Measurements on OsP2 (Pnnm) find an optical gap of 1.2 eV (ceramic, 298 K, diffuse reflectance). Calculations on marcasite-type OsP2 (Pnnm) (on the r2SCAN structure) with HLE17 yield a calculated band gap of 0.81 eV.

With SCAN, we obtain for CsErZnSe3 (Cmcm) a formation energy of -1.59 eV/atom.

With HSEsol, we obtain for TiAu2 (I4/mmm) a formation energy of -0.48 eV/atom.

In the lab, KInS2 (C2/c) shows a volume of 27.91 Å³/atom (diffraction). Calculations on KInS2 (C2/c) with DFT (PBEsol) yield a volume of 27.8 Å³/atom.

When CuNb3O8 (P21/c) is measured, the volume is 11.67 Å³/atom (diffraction). Calculations on CuNb3O8 (P2_1/c) with hybrid DFT (HSE06) yield a volume of 11.8 Å³/atom.

In experiments on BeO (P63mc), the shear modulus is 145 GPa (ceramic, Thermalox grade, sample density 2.84 g/cm3), the Young's modulus is 400 GPa (ceramic, hot pressed), the Poisson's ratio is 0.25 (ceramic, typical value), the C11 is 460.6 GPa (wurtzite, 298 K, ultrasonic), the C12 is 126.5 GPa (bromellite, single crystal) and the C13 is 88.5 GPa (hexagonal). With vdW-DF2, we obtain for alpha-beryllium oxide an isotropic shear modulus of 159 GPa, an isotropic Young's modulus of 380 GPa, an isotropic Poisson's ratio of 0.190, an elastic constant C11 of 434 GPa, an elastic constant C12 of 108 GPa and an elastic constant C13 of 73.2 GPa.

In experiments on NaFeO2 (Pna21), a = 5.672, b = 7.136, c = 5.377 Å (diffraction, on the paper's own axes). With revTPSS, we obtain for NaFeO2 (Pna21) a lattice constant a of 5.694 Å, a lattice constant b of 7.083 Å and a lattice constant c of 5.413 Å.

Experimentally, Gd2O3 (C2/m) has an optical gap of 5.1 eV (roughly, at an unstated temperature, by electron energy-loss spectroscopy, on a thinned polycrystal). Calculations on cubic gadolinium oxide with r2SCAN+D3 yield a calculated least direct gap of 3.97 eV.

With DFT (r2SCAN), we obtain for TlInP2Se6 (P-1) a formation energy of -0.38 eV/atom.

With hybrid DFT (HSE06), we obtain for green phase BaYb2CuO5 (remark: in its own antiferromagnetic order) a net magnetic moment of 0.00 μB/atom.

Calculations on cubic strontium titanate (Pm-3m) with DFT (r2SCAN) yield a cohesive energy of 6.45 eV per atom.

In experiments on WCl6 (R-3), the formation enthalpy is -602.5 kJ/mol, or -0.8921 eV/atom (298 K). With r2SCAN, corrected for spin-orbit coupling, we obtain for alpha-tungsten hexachloride a formation energy of -1.05 eV/atom.